{"compound": "alpha-Rh2As(110)", "system": "Rh2As-terminated, with Rh2As beneath", "method": "r²SCAN", "outer atoms move out from slab middle (As) [Å]": 0.00, "outer atoms move out from slab middle (Rh) [Å]": -0.08}
{"compound": "monoclinic ordered AgBSe0.5S1.5", "space_group": "C2", "system": "hole self-trapping", "method": "r²SCAN", "remark": "no self-trapped carrier was found", "trapping energy [eV]": 0.00}
{"compound": "(Al0.625Sc0.375)2O3", "space_group": "R-3c", "system": "random solid solution", "method": "r²SCAN", "volume [Å³ per atom]": 9.7}
{"compound": "rhombohedral Al3Ba3As5", "space_group": "R-3c", "system": "substitutional Co on the Al site (CoAl), atomic position 18e: 0.27, 0, 0.25", "method": "r²SCAN+rVV10 with HSE06 band edges", "emission width at 300 K (hole capture at charge -2) [eV]": 0.31}
{"compound": "monoclinic ZrO2", "space_group": "P2_1/c", "system": "Si–Y complex (SiZr–YZr)", "method": "r²SCAN", "remark": "some electrons of Si_Zr–Y_Zr(-3) may be the host's own", "metastable transition level above valence band (-2/-3) [eV]": 4.42}
{"compound": "monoclinic YBaKSi2O7", "space_group": "P2_1/c", "system": "substitutional Mg on the Y site (MgY)", "method": "r²SCAN with HSE06 band edges", "remark": "further charges may be stable", "zero phonon line (electron capture at charge 0) [eV]": 4.69, "relaxation energy (electron capture at charge 0) [eV]": 1.49, "mean phonon energy (electron capture at charge 0) [meV]": 74, "lower bound on the Huang Rhys factor (electron capture at charge 0)": 20.0, "classical barrier to nonradiative capture (electron capture at charge 0) [eV]": 1.72, "emission peak if radiative (electron capture at charge 0) [eV]": 3.20}
{"compound": "CdSbS2Cl", "space_group": "Pnma", "system": "Cl on S's site, site 4c at 0.24 0.25 0.33", "method": "r²SCAN with HSE06 band edges", "zero phonon line (hole capture at charge -1) [eV]": 1.82, "relaxation energy (hole capture at charge -1) [eV]": 1.06, "mean phonon energy (hole capture at charge -1) [meV]": 14, "lower bound on the Huang Rhys factor (hole capture at charge -1)": 76.4, "classical barrier to nonradiative capture (hole capture at charge -1) [eV]": 0.14, "emission peak if radiative (hole capture at charge -1) [eV]": 0.77}
{"compound": "monoclinic GeIrSe", "space_group": "P2_1", "system": "substitutional O on the Se site (OSe), Wyckoff position 2a (0.34, 0.26, 0.94)", "method": "r²SCAN with HSE06 band edges", "emission width at 300 K (hole capture at charge -1) [eV]": 0.30}
{"compound": "orthorhombic BiYO3", "space_group": "Pnma", "system": "substitutional Sn on the Bi site (SnBi)", "method": "r²SCAN with HSE06 band edges", "zero phonon line (electron capture at charge 0) [eV]": 2.30, "relaxation energy (electron capture at charge 0) [eV]": 1.01, "mean phonon energy (electron capture at charge 0) [meV]": 55, "classical barrier to nonradiative capture (electron capture at charge 0) [eV]": 0.41, "emission peak if radiative (electron capture at charge 0) [eV]": 1.29, "emission width at 300 K (electron capture at charge 0) [eV]": 0.63}
{"compound": "L12 AlFe3(111)", "space_group": "Pm-3m", "system": "AlFe3-terminated, with AlFe3 beneath", "method": "r²SCAN", "outer atoms move out from slab middle (Al) [Å]": 0.23, "outer atoms move out from slab middle (Fe) [Å]": -0.07}
{"compound": "Pt2Si", "space_group": "I4/mmm", "system": "(101) surface, ending in Pt over Si", "method": "r²SCAN", "work function [eV]": 4.96, "experiment": "Pt2Si (I4/mmm): work function = 5.17 eV (photoemission in ultrahigh vacuum)"}
{"compound": "B-Nb2O5", "space_group": "C2/c", "system": "F on O's site, site 8f at 0.11 0.45 0.97", "method": "DD-RSH-CAM", "remark": "further charges may be stable", "transition level above valence band (+1/0) [eV]": 4.09, "transition level below conduction band (+1/0) [eV]": 0.81}
{"compound": "tetragonal Mg3SrSiN4", "space_group": "I4_1/a", "system": "substitutional C on the N site (CN), 16f (0.05, 0.08, 0.2), growth conditions giving the lowest defect formation energy", "method": "r²SCAN with HSE06 band edges", "formation energy with Fermi level at valence band top (charge +1) [eV]": 0.79, "formation energy with Fermi level at valence band top (charge 0) [eV]": 1.77, "formation energy with Fermi level at valence band top (charge -1) [eV]": 3.37}
{"compound": "beta-MnO2", "space_group": "P42/mnm", "system": "neutral Mn vacancy, Mn-rich", "method": "r²SCAN+U", "change of net moment [μB]": 3}
{"compound": "Cr0.5Ni0.5B", "space_group": "Cmcm", "system": "random alloy", "method": "r²SCAN", "mean nearest neighbour distances (Cr–B) [Å]": 2.17, "mean nearest neighbour distances (Ni–B) [Å]": 2.17}
{"compound": "melilite-type MnSr2Ge2O7(110)", "system": "terminated by half a plane of Mn, with 2 O beneath, from the bulk band edges", "method": "r²SCAN+U", "electron affinity [eV]": 2.30}
{"compound": "(V0.75Al0.25)2O3", "space_group": "C2/c", "system": "random solid solution", "method": "r²SCAN+U", "formation energy [eV per atom]": -2.71}
{"compound": "CaMnBi2", "space_group": "P4/nmm", "system": "(100) surface, ending in CaMnBi2 over CaMnBi2", "method": "r²SCAN+rVV10", "surface energy [J/m²]": 0.77}
{"compound": "Cd3TeS2", "space_group": "Fdd2", "system": "(010) surface, ending in S over Cd2Te", "method": "r²SCAN+rVV10", "tensile surface stress averaged over directions [N/m]": 0.4}
{"compound": "β-Al2TiO5", "space_group": "Cmcm", "system": "Ga on Ti's site, in the growth that favours it most", "method": "r²SCAN with HSE06 band edges", "remark": "further charges may be stable", "formation energy with Fermi level in mid gap [eV]": 0.62}
{"compound": "monoclinic Ni5O8(110)", "space_group": "C2/m", "system": "O-terminated, with O beneath, from the bulk band edges", "method": "HSE06", "ionization energy [eV]": 6.96}
{"compound": "rutile HfO2", "space_group": "P42/mnm", "system": "interstitial Hf, in the growth that favours it most", "method": "r²SCAN with HSE06 band edges", "formation energy with Fermi level in mid gap [eV]": -1.10}
{"compound": "MgCrF6", "space_group": "R-3", "system": "(10-11) surface, ending in half a plane of Mg over F", "method": "r²SCAN+U", "moment within spheres of topmost atoms (Cr) [μB]": 1.56}
{"compound": "Sc0.631In0.369N", "space_group": "Fm-3m", "system": "random alloy", "method": "r²SCAN", "mean nearest neighbour distances (Sc–N) [Å]": 2.26, "mean nearest neighbour distances (In–N) [Å]": 2.31}